With HSEsol, we obtain for cubic perovskite RbMnF$_{3}$ a calculated band-gap energy of 5.31 eV.

Calculations on orthorhombic perovskite NaOsO$_{3}$ with GGA-PBEsol yield a calculated band-gap energy of 0.00 eV. Experimentally, it has a band gap of 0.1 eV (extrapolated to 0 K, by optical conductivity).

With r2SCANh, we obtain for BeAlSiO4(OH) [P21/c] a calculated band-gap energy of 7.35 eV.

With GLLB-SC, we obtain for 1T-ZrSe2 [P-3m1] (on the r2SCAN+rVV10 structure) a calculated band-gap energy of 1.05 eV. In the lab, it shows a band gap of 1.1 eV (1T).

Calculations on wurtzite GaN [P6$_{3}$mc] (geometry: r2SCAN) with QSGW yield a calculated band-gap energy of 4.24 eV. When it is measured, the band gap is 3.39 eV (wurtzite, 298 K).

Calculations on orthorhombic I (geometry from r2SCAN plus rVV10 nonlocal correlation) with PBE0 yield a calculated band-gap energy of 2.30 eV. When it is measured, the band gap is 1.3 eV.

Calculations on YCd$_{4}$O(BO$_{3}$)$_{3}$ [Cm] (geometry: r2SCAN) with DD-RSH-CAM with spin-orbit coupling yield a calculated band-gap energy of 5.34 eV.

Calculations on CrSb2 [Pnnm] (on the r2SCAN structure) with HSE yield a calculated band-gap energy of 0.00 eV. In the lab, it shows a band gap of 0.16 eV (marcasite/loellingite type, 300 to 550 K, thermal gap, from slope Eg/2kT, resistivity vs temperature).

Calculations on α-Na$_{3}$SbS$_{4}$ with HSE yield a calculated band-gap energy of 3.17 eV.

With HSE, we obtain for Ag$_{2}$GeS$_{3}$ [Cmc2$_{1}$] a calculated band-gap energy of 1.70 eV. In experiments on it, the band gap is 1.98 eV (optical absorption edge).

With B3LYP, we obtain for CaNb$_{2}$O$_{6}$ [Pbcn] a calculated band-gap energy of 5.67 eV.

With BEEF-vdW, we obtain for Bi$_{12}$SiO$_{20}$ [I23] a calculated band-gap energy of 2.51 eV. As measured, it has a band gap of 3.25 eV (single crystal, spectroscopic ellipsometry).

Calculations on K$_{4}$Ge(P$_{2}$S$_{6}$)$_{2}$ [C2/c] with PBE0 yield a calculated band-gap energy of 4.09 eV. Experimentally, K4Ge(P2S6)2 (monoclinic) has a band gap of 3.0 eV (single crystal).

With B3LYP, we obtain for tolbachite (CuCl$_{2}$) [C2/m] (remark: it relaxed far from the starting structure) a calculated band-gap energy of 3.07 eV.

Calculations on orthorhombic ZnSb [Pbca] (geometry: r2SCAN) with DD-RSH-CAM (remark: without spin–orbit coupling, which may invert its bands) yield a calculated band-gap energy of 0.51 eV. When it is measured, the band gap is 0.5 eV (298 K).

Calculations on Gd(NO$_{3}$)(OH)$_{2}$ [P2$_{1}$] with GGA-PBEsol yield a calculated band-gap energy of 3.40 eV.